Calculated properties

r2SCAN predicts that kotulskite (PdTe) [P63/mmc] (-0.75% biaxial strain in the (0001) plane) has a cell volume per atom of 21.6 Å^3/atom. Measurements on unstrained PdTe (P63/mmc) find a volume of 21.17 Å³/atom (diffraction).

PET-OMat-S (machine-learned potential) predicts that GaAlN2 [P4/mmm] (-1.2% biaxial strain in the (001) plane) has a strain energy E_s of 3.065 meV per atom and an average in-plane stress (tensile positive) of -4.660 GPa.

LDA gives zinc-blende ZnS (biaxially strained by -1.5% in the (001) plane) a cell volume per atom of 18.3 Å^3/atom. As measured, unstrained ZnS (F-43m) has a volume of 19.78 Å³/atom (diffraction).

optB88-vdW gives cristobalite-type boron phosphate [No. 82] (under biaxial strain of +3% in the (100) plane, other dimensions fixed) a calculated lowest direct bandgap of 7.161 eV.

PBEsol gives MoNbTi [No. 107] a density ρ of 8.074 g/cc, an average distance from each atom to its closest neighbor of 2.711 Å, a cell length a of 3.187 Å, a cell parameter along the c axis of 9.585 Å and an average nearest-neighbor distance at the 8-coordinate Ti site of 2.794 Å.

r2SCAN gives O₂PtSn [No. 166] (remark: doubtful) an average band velocity magnitude at E_F of 5.392 10⁵ m/s.

PBEsol predicts that C₂Hf₂NZr [No. 164] (using the Hf₂TaC₂N cell parameters) has a phonon-limited in-plane resistivity ρ_ab at 300 K of 7.644 μΩ·cm, a ρ_ph(300 K) along c of 12.16 μΩ·cm, a λ of 0.268 and an electronic mean free path at T = 300 K of 17.86 nm.

MACE-MPA-0 (machine-learned potential) predicts that AlB2-type TaB2 [P6/mmm] (+5.4% shear strain between [1-100] and [0001]) has a strain energy E_s of 24.08 meV per atom and a shear stress σ_s of 15.39 GPa.